Computed values

Ge3Bi2Se2Te4 (space group R3m, rhombohedral) by r2SCAN+rVV10 -> volume 28.7 Å3/atom
dibismuth tetroxide (space group C2/c, monoclinic), uniaxial strain ε = +2% along [001] by PBEsol -> volume 14.3 Å3/atom; vs experimental value: unstrained BiO2 (C2/c): volume 13.98 Å³/atom (diffraction)
GdSnO (space group P4/nmm) by PBEsol -> bulk modulus B 74 GPa
Ir2NiPt2 (space group R-3m) by PET-OMat-S (machine-learned potential) -> C44 103.7 GPa, Poisson's ratio (Voigt–Reuss–Hill average) 0.310, polycrystalline longitudinal elastic wave velocity v_l 4.636 km s⁻¹, v_t (polycrystal) 2.434 km s⁻¹, Debye temperature derived from elastic moduli 333.7 K
GaAl2BN4 (space group I-42m, tetragonal), ε_biax = -2% in the (001) plane by PBEsol -> directionally averaged long-wavelength refractive index 2.274, birefringence Δn (n_e − n_o) -0.045
AgPtCuAl (space group Pmmm) by PET-MAD-S 1.6 (machine-learned potential) -> volume 14.4 Å3/atom
tungsten diarsenide (space group C2/m, monoclinic), uniaxial strain ε = +2% along [010] by PET-OMat-S (machine-learned potential) (remark: without LO-TO splitting) -> ω_max(Γ) 288 1/cm
InGa2P2Sb (space group Imm2), -0.75% uniaxial strain along [010] by DD-PBE0 -> calculated electronic band gap 0.55 eV
CrMo3Ru2 (space group R-3m, rhombohedral), ε_biax = -1.2% in the (11-20) plane by r2SCAN -> N(E) within ~0.2 eV of E_F 0.619 states/eV per atom, strain energy 6.226 meV per atom, average in-plane normal stress (+ tensile, − compressive) -5.706 GPa
AuCu3Zn4 (space group P4/mmm, tetragonal) by PET-OMat-S (machine-learned potential) -> volume 13.8 Å3/atom
α-elemental tin (space group Fd-3m, cubic), [110]–[001] shear strain: +4.5% by HSE06 -> N(E) within ~0.2 eV of E_F 0.026 states/eV per atom
Rh2AgZn3 (space group Cmmm, orthorhombic) by r2SCAN -> length of lattice vector a 4.227 Å, b-axis length 12.73 Å, unit cell dimension c 3.097 Å, mass density 10.16 g cm⁻³, average nearest-neighbor distance 2.579 Å
Cu2GaBS4 (space group I-4, tetragonal), uniaxial strain ε = +3% along [100] by r2SCAN+SOC -> calculated minimum direct energy gap 2.103 eV
AgZn2Ga (space group R3m), +1.12% shear strain between [1-100] and [11-20] by HISS -> N(E) within ~0.2 eV of E_F 0.250 states/eV per atom, Fermi-surface average of v_F 10.78 10⁵ m/s, strain energy 0.175 meV per atom, shearing stress (τ) 0.286 GPa
InGaAl2N4 (space group R3m, rhombohedral), ε_biax = -2.4% in the (0001) plane by SCAN+rVV10 -> strain energy 18.22 meV per atom, average in-plane normal stress (+ tensile, − compressive) -10.63 GPa
ScHfC2 (space group P6_3/mmc, hexagonal) by LDA -> N(E) within ~0.2 eV of E_F 0.474 states/eV per atom
MnTe5 (space group P2/m, monoclinic) by HSE06 -> N(E) within ~0.4 eV of E_F 0.274 states/eV per atom, largest on-site spin moment 4.490 μ_B
Fr2KYI6 (space group Fm-3m, cubic) by LDA -> heat of formation -1.76 eV per atom
YGa4AlP6 (space group P3m1) by r2SCAN -> volume 21.9 Å3/atom
BeZn4S3Te2 (space group R3m, rhombohedral), ε_biax = +2% in the (10-10) plane by r2SCAN+D3(BJ)-ATM -> volume 22.3 Å3/atom
NiAg2In4 (space group R-3m, rhombohedral) by SevenNet-0 (machine-learned potential) -> bulk modulus B 59 GPa
Hf3Nb5Ru4 (space group I4/mmm), -2% uniaxial strain along [001] by vdW-DF -> N(E) within ~0.4 eV of E_F 0.846 states/eV per atom
MgHg2SeTe2 (space group P3m1, trigonal) by PBEsol -> min. optical phonon freq. at Γ (imag. as negative) 20.73 1/cm, mean phonon thermal conductivity κ_ph at a temperature of 300 K 1.145 W m⁻¹ K⁻¹, lattice contribution to the thermal conductivity normal to the c axis at 300 K 1.262 W m⁻¹ K⁻¹, c-axis lattice thermal conductivity at 300 K 0.911 W m⁻¹ K⁻¹, average lattice thermal conductivity of the isotopically pure crystal at 300 K 1.149 W m⁻¹ K⁻¹
CdScAsS (space group R3m, rhombohedral) by PBEsol (remark: without LO-TO splitting) -> ω_max(Γ) 337 1/cm
D022 NbPd3 (space group I4/mmm, tetragonal), [110]–[001] shear strain: +1.8% by r2SCAN (remark: without LO-TO splitting) -> ω_max(Γ) 207 1/cm
Ga3BP4 (space group R3m, rhombohedral) by PBEsol -> min. optical phonon freq. at Γ (imag. as negative) 67.98 1/cm
LiGaSeS (space group I212121), +0.75% biaxial strain in the (001) plane by HSE06 -> calculated minimum direct energy gap 3.638 eV, strain energy 0.340 meV per atom, average in-plane normal stress (+ tensile, − compressive) 0.339 GPa
Sr2Nb2S7 (space group Cmc2_1, orthorhombic) by MACE-MPA-0 (machine-learned potential) (remark: doubtful: it relaxed to a cell whose proportions differ from the given one's by over 8%) -> volume 25.1 Å3/atom
Ba2CaH6 (space group Fm-3m) by r2SCAN -> ε(0) 62.1
Sr2InSbO6 (space group C2/m, monoclinic) by DD-RSH-CAM+SOC -> calculated minimum direct energy gap 5.090 eV; vs experimental value: Sr2InSbO6 (P21/c): optical gap 4.0 eV (roughly, leaving aside a weak absorption at lower energies, at room temperature, by diffuse reflectance, on a powder)
Cs2SnCl4Br2 (space group C2/m, monoclinic) by vdW-DF2 -> bulk modulus B 15 GPa
MgB2SiN4 (space group I-42m, tetragonal) by PBEsol -> heat of formation -0.88 eV per atom